Computed values

With DFT-PBEsol, we obtain for BaGaSnH (P3m1) a calculated density of 5.834 g/cc, an average nearest-neighbor distance of 2.205 angstrom, a cell parameter a of 4.533 angstrom, a c-axis lattice parameter of 5.227 angstrom and a ⟨d_NN⟩ (Ba site, 3-fold coordination) of 2.655 angstrom.
Calculations on HfZr2N3 (I4/mmm) with PW91 yield a DOS within ~0.2 eV of E_F of 0.312 states/eV per atom.
Calculations on BaMg4 (I4/mmm) with DFT-r2SCAN yield an atomic volume of 32 Å³/atom.
Calculations on NaTl-type LiAl (at 10 GPa) with DFT-PBEsol yield an electron-phonon resistivity at 300 K of 30 μΩ cm. Measurements on LiAl (Fd-3m) at ambient pressure find a resistivity of 27 μΩ cm (295 K).
With DFT-PBEsol, we obtain for ZrSiC2 (R3m) (at 20 GPa) an atomic volume of 12 Å³/atom.
Calculations on TiAl (P-6m2) with DFT-r2SCAN yield a theoretical VBM–CBM gap of 0.0 eV. In experiments on TiAl (P4/mmm), the band gap is 0 eV (metallic, no gap).
With DFT-PBEsol, we obtain for rock-salt NbC (Fm-3m) (+1.2% uniaxial strain along [110]) a DOS within ~0.2 eV of E_F of 0.365 states/eV per atom, an average Fermi velocity of 8.067 10⁵ m/s, a direction-averaged Drude plasma frequency of 7.557 eV, a direction-averaged ρλ of 7.078 10⁻¹⁶ Ω m², an E_strained − E_unstrained of 2.480 meV per atom and a σ_uniaxial (tensile > 0) of 5.868 GPa.
With r2SCAN+D3(BJ), we obtain for TaNbCN (P3m1) an in-plane ρλ product of 13.09 10⁻¹⁶ Ω m² and a (ρλ)_c of 9.014 10⁻¹⁶ Ω m².
With DFT-PBEsol, we obtain for Hg2S (Pn-3m) (remark: doubtful) a DOS within ~0.2 eV of E_F of 0.697 states/eV per atom.
With PET-OMat-S (machine-learned potential), we obtain for CaCu2Sb2 (P-3m1) an atomic volume of 23 Å³/atom.
Calculations on Ti2Fe (I4/mcm) with PET-OMAD-S (machine-learned potential) (remark: without LO-TO splitting) yield a highest Γ-point phonon frequency of 290 cm^-1.
With DFT-PBE, we obtain for hcp Ru (P63/mmc) an atomic volume of 14 Å³/atom. Experimentally, it has a volume of 13.55 Å³/atom (diffraction).
With DFT (LDA), we obtain for B1 SrS an atomic volume of 26 Å³/atom. Experiment gives SrS (Fm-3m) a volume of 27.14 Å³/atom (diffraction).
With vdW-DF-cx, we obtain for rutile-type RhO2 an atomic volume of 10 Å³/atom.
Calculations on double perovskite Cs2AgInBr6 (Fm-3m) (on the lattice of Cs2AgBiBr6) with DFT-r2SCAN (remark: doubtful) yield a ν (Hill average) of 0.410.
With DFT (LDA), we obtain for Li2CuAs (P6_3/mmc) (on the lattice of Li2CuP) a theoretical VBM–CBM gap of 0.0 eV.
Calculations on TaNbSi (P3m1) with DFT (LDA) yield a heat of formation of 0.0 eV per atom.
With AM05, we obtain for GaAlN2 (P3m1) (+1% biaxial strain in the (0001) plane) a theoretical smallest direct gap of 2.846 eV.
With DFT (LDA), we obtain for AlNi (P-3m1) a DOS within ~0.2 eV of E_F of 0.659 states/eV per atom and an average Fermi velocity of 3.891 10⁵ m/s.
Calculations on InAl2P2As (P3m1) with PET-MAD-S 1.6 (machine-learned potential) yield a Hill-averaged shear modulus G_H of 36.79 GPa, an E_VRH of 93.92 GPa, a C11 of 123.0 GPa, a C12 of 44.51 GPa, a C13 of 38.08 GPa and a C33 of 143.2 GPa.
With DFT-PBEsol, we obtain for Na (Im-3m) (at 8 GPa) an electron-phonon coupling constant λ of 0.077 and a 300 K electron mean free path of 81.28 nm. Experimentally, Na (Im-3m) at ambient pressure has an electron–phonon coupling constant of 0.16 (empirical, from tunnelling, Tc and specific heat).
With DFT-r2SCAN, we obtain for TiNbSi (P3m1) a DOS within ~0.2 eV of E_F of 0.655 states/eV per atom, an average Fermi velocity of 4.100 10⁵ m/s, a Hill-averaged shear modulus G_H of 34.53 GPa, an E_VRH of 94.99 GPa, a C11 of 178.0 GPa and a C12 of 78.23 GPa.
With PET-OMat-S (machine-learned potential), we obtain for HfZrTi2N4 (P4/mmm) (remark: without LO-TO splitting) a highest Γ-point phonon frequency of 588 cm^-1.
With DFT-PBEsol, we obtain for TiZr2N3 (I4/mmm) (on the lattice of HfZr2N3) a basal-plane resistivity due to electron-phonon scattering at 300 K of 45.77 μΩ cm, a c-axis ρ_e-ph at 300 K of 73.39 μΩ cm, an electron-phonon coupling constant λ of 1.796 and a 300 K electron mean free path of 2.004 nm.
Calculations on Zn2STe (R3m) (+1.5% biaxial strain in the (0001) plane) with DFT-PBEsol yield a Hill-averaged shear modulus G_H of 26.99 GPa, an E_VRH of 69.64 GPa, a C11 of 94.67 GPa, a C12 of 34.30 GPa and a C13 of 32.90 GPa.
With GW (G₀W₀@PBEsol), we obtain for YNiSb (F-43m) (+2.4% biaxial strain in the (001) plane) a theoretical VBM–CBM gap of 0.7 eV.
Calculations on hcp Re (P63/mmc) (at 2.5 GPa) with rev-vdW-DF2 (remark: doubtful) yield an average Fermi velocity of 5.084 10⁵ m/s.
Calculations on CsRb2I3 (P-3m1) with DFT (LDA) yield a Hill-averaged shear modulus G_H of 9.96 GPa, an E_VRH of 25.15 GPa, a maximum zone-centre vibrational frequency of the computational cell of 81.46 cm^-1, a formation energy referenced to the Pm-3m phases of CsI and RbI of 4.054 meV per atom, a ν (Hill average) of 0.262 and an aggregate compressional wave velocity V_P of 2.572 km/s.
With rigid-ion Morse (force field), we obtain for MgZnO2 (P3m1) (+1% biaxial strain in the (0001) plane) an atomic volume of 12 Å³/atom.
Calculations on TaTiW2 (P4/mmm) with MACE-MPA-0 (machine-learned potential) (remark: without LO-TO splitting) yield a highest Γ-point phonon frequency of 227 cm^-1.
Calculations on Ti (P6/mmm) with DFT (LDA) yield an atomic volume of 16 Å³/atom. Measurements on Ti (P63/mmc) find a volume of 17.66 Å³/atom (diffraction).
With DFT-PBEsol, we obtain for antifluorite K2S an atomic volume of 33 Å³/atom. In experiments on it, the volume is 33.65 Å³/atom (diffraction).